First-principles data

DFT (PBEsol) predicts that trigonal InGaAlP3 [P3m1, trigonal] has a c13 of 41.96 GPa, a c33 of 153.8 GPa, a c44 of 36.32 GPa, a VRH Poisson's ratio of 0.274, an empirical-model Hv of 6.287 GPa and an isotropic aggregate VP of 5.893 km/s.

r2SCAN meta-GGA predicts that WHf2SiO8 [Pm] (at 3 GPa) has a longest W bond length in the first coordination shell of 2.077 Å and a change in cell volume of -1.139 %.

DFT (PBEsol) predicts that cubic MgZnIr4O8 [F-43m, cubic] (remark: doubtful) has an enthalpy of formation of -0.86 eV atom⁻¹.

PBE0 gives geikielite (magnesium titanate) [R-3, rhombohedral] (P = 3 GPa) a calculated minimum direct energy gap of 6.079 eV. In experiments on MgTiO3 (geikielite, R-3) at ambient pressure, the band gap is 3.7 eV.

DFT (PBE) gives Ti3Cr2Fe2B3 [R-3m] a net magnetization of 0.00 μB/atom.

GFN1-xTB (tight binding) gives MoSSe [P3m1] (remark: doubtful: it relaxed to a cell whose proportions differ from the given one's by over 8%) a calculated minimum direct energy gap of 0.662 eV.

PET-MAD-S 1.6 (machine-learned potential) gives orthorhombic Ag2In2SeTe3 [Amm2, orthorhombic] an enthalpy of formation of -0.35 eV atom⁻¹.

DFT (PBE) predicts that orthorhombic ZrTaGe2 [Pmmm, orthorhombic] (remark: without LO-TO splitting) has a top zone-centre optical mode of 282 1/cm.

DFT (PBE) predicts that Rb4VS4 [P-43m] (+2% biaxial strain in the (110) plane) has a density ρ of 2.799 g cm⁻³, an average nearest-neighbor distance of 2.733 Å, a shortest V nearest-neighbour distance of 2.251 Å, a longest V bond length in the first coordination shell of 2.251 Å and an ε⊥ (normal to the (110) plane) of -1.524 %.

DFT (PBE) gives tetragonal HfWSe5 [I4mm, tetragonal] an a of 6.847 Å, a c of 12.17 Å, a density ρ of 4.407 g cm⁻³ and an average nearest-neighbor distance of 2.420 Å.

DFT (PBE) gives Cr3Te4 [C2/m] a net magnetization of 1.43 μB/atom. Experimentally, Cr3Te4 (C2/m) has a saturation moment per atom of 0.857 μB (approximate, printed per Cr atom).

AM05 gives a 2D sheet of NaSbBr4 (at the lattice parameters of AgSbBr4) an electron affinity of 4.54 eV.

PBEsol+D3 gives rock-salt AgCl [Fm-3m] (+1.5% uniaxial strain along [110], other dimensions held) (remark: doubtful) a harmonic mean of the directional hole effective masses of 0.625 m_0.

DFT (PBEsol) gives tetragonal GeBiGaSe4 [I-4m2, tetragonal] an electronic density of states at the Fermi level N(EF) of 0.295 states/eV per atom.

r2SCAN meta-GGA gives tetragonal LaBiAl2O6 [I-42m, tetragonal] ((001) biaxial strain, ε = +3.6%) an ε⊥ (normal to the (001) plane) of -2.733 %.

PET-OMAD-S (machine-learned potential) predicts that tetragonal Sc2Ga2AlN5 [I-4m2, tetragonal] has an enthalpy of formation of -1.16 eV atom⁻¹.

r2SCAN meta-GGA predicts that cubic Zn4SnSiO8 [F-43m, cubic] (strained +1.2% in shear between [110] and [001]) has an average nearest-neighbor distance of 1.876 Å, a shortest O nearest-neighbour distance of 1.678 Å and a longest O bond length in the first coordination shell of 2.041 Å.

AM05 gives Na3In2Cl5 [C2/m] (on the lattice of Na3Ag2Cl5) (remark: doubtful) an electron effective mass m* of 0.65 m_0.

PBE+D3 gives trigonal SnSi7C8 [P3m1, trigonal] (-3% [0001] uniaxial strain) a strain energy of 16.19 meV per atom and a uniaxial stress (tension positive) of -15.79 GPa.

PBE+D3 gives cubic zinc phosphide (Zn3P2) [Pn-3m, cubic] (remark: doubtful) a density of states N(E) averaged over approximately EF ± 0.2 eV of 0.124 states/eV per atom.

DFT (PBE) gives a 2D sheet of TiTaS2Te2 a density of states N(E) averaged over approximately EF ± 0.2 eV of 0.588 states/eV per atom.

DFT (PBE) predicts that Ga2CS [P3m1] (+3% biaxial strain in the (0001) plane) has a lowest zone-center optical phonon frequency (negative if imaginary) of 98.97 1/cm.

DFT (PBE) gives 51R-silicon carbide ((0001) biaxial strain, ε = +1.5%) a V/N of 10.8 Å3/atom. Experimentally, unstrained SiC (51-layer polytype, R3m) has a volume of 10.34 Å³/atom (diffraction).

HSE06 hybrid DFT predicts that LiHgP [F-43m] (+2% biaxial strain in the (111) plane) (remark: doubtful: the gap is so narrow that the bands may be crossed or inverted) has a calculated minimum direct energy gap of 0.111 eV.